We ran r2SCAN meta-GGA on neutral interstitial F in WTi₃O₈ (tungsten titanium oxide) (space group Pmm2) (relative to the pure elements, supercell of 24 atoms) and found that its formation energy is -3.76 eV.
We ran r2SCAN meta-GGA on a 2D slab of UO₂Br and found that its largest spin moment on one atom is 0.863 μB.
We ran HSE06 hybrid DFT on the (100) facet of Sr₂Ca₂Bi₂S (strontium calcium bismuth sulfide) (space group I4/mmm) (5.2-Å-thick slab) (remark: doubtful: it includes the strain energy of another functional's geometry) and found that its surface energy is 0.44 J/m2.
When La₃Ga₃Ge (lanthanum gallium germanide) (space group Imm2) is calculated with SevenNet-0 (machine-learned potential) (remark: without LO-TO splitting), the highest zone-center phonon is 201 cm-1.
In the lab, CdZn3O4 (alloy, P63mc) shows a band gap of 2.46 eV (film, near-band-edge luminescence). We ran DD-r²SCANH on a Se dopant on an O site (site 1 of 3) in CdZn₃O₄ (cadmium zinc oxide) (space group Pmn2₁) (on 1 of 16 sublattice sites) and found that its theoretical widest gap near the Fermi level is 2.415 eV and its theoretical gap between filled and empty levels is 2.415 eV.
We ran r2SCAN meta-GGA on a Ni dopant on a Pt site (site 1 of 2) in CrPt₃ intermetallic (space group I4/mmm) (on 1 of 24 sublattice sites) (remark: doubtful) and found that its density of states within about 0.4 eV of the Fermi level is 0.973 states/eV per atom, its spin polarisation near the Fermi level is -4.24 %, its net spin moment of the cell is 0.450 μB and its largest spin moment on one atom is 3.237 μB.
When a neutral P vacancy (site 5 of 5) in In4Ga2P5As (space group Cm) (36-atom cell) is calculated with r2SCAN meta-GGA, the mean outward shift of the defect site's first shell of neighbours is -0.097 Å and the largest shift of a host atom is 0.914 Å.
We ran GGA-PBEsol on the (100) facet of Au₃Ag₇ intermetallic (space group C2/m) (7.9-Å-thick slab) and found that its work function is 4.43 eV.
We ran GGA-PBEsol on CrRh₆Ga intermetallic (space group P4/mmm) and found that its density of states within about 0.4 eV of the Fermi level is 0.946 states/eV per atom, its spin polarisation near the Fermi level is 9.56 % and its largest spin moment on one atom is 0.948 μB.
We ran PET-OMat-S (machine-learned potential) on the (110) surface of Ni5Si2 (space group Cccm) (10.0 Å film) and found that its surface energy is 1.78 J/m2.
We ran PBEsol+DMFT on a Fe dopant on a Cu site in GeCu₂O₄ (space group C2/c) (on 1 of 8 sublattice sites) and found that its largest lasting moment of a d shell in the paramagnet is 3.792 μB and its largest instantaneous moment of a d shell is 3.818 μB.
When a neutral Co-site vacancy (6-fold site) in Ba₂La₂Co₄O₁₁ (barium lanthanum cobalt oxide) (space group Pmmm) (38 atoms per supercell) is calculated with GGA-PBEsol, the mean outward shift of the defect site's first shell of neighbours is 0.138 Å and the largest shift of a host atom is 0.187 Å.
We ran BLYP on the (11-20) facet of AlIn₄N₂As₃ (space group R3m) (7.8-Å-thick slab) and found that its ionization potential is 4.64 eV.
We ran r2SCAN meta-GGA on an Ag dopant on a Ga site in Ga₂Te₅ (digallium pentatelluride) (space group I4/m) (on 1 of 8 sublattice sites) and found that its lattice constant a is 8.027 Å, its lattice constant c is 7.029 Å, its mean distance from the doped site to its 4 nearest neighbours is 2.774 Å and its change in volume per atom is -1.289 %.
We ran DFT-LDA on PbGe₂F₆ (space group C2/m) and found that its hole mass (harmonic mean over directions) is 1.314 m_e.
When a Ga dopant on a Si site (site 3 of 5) in Sn₃Si₅Ge₈ (space group Pm) (on 1 of 10 sublattice sites) is calculated with SG4, the theoretical gap between filled and empty levels is 0.000 eV.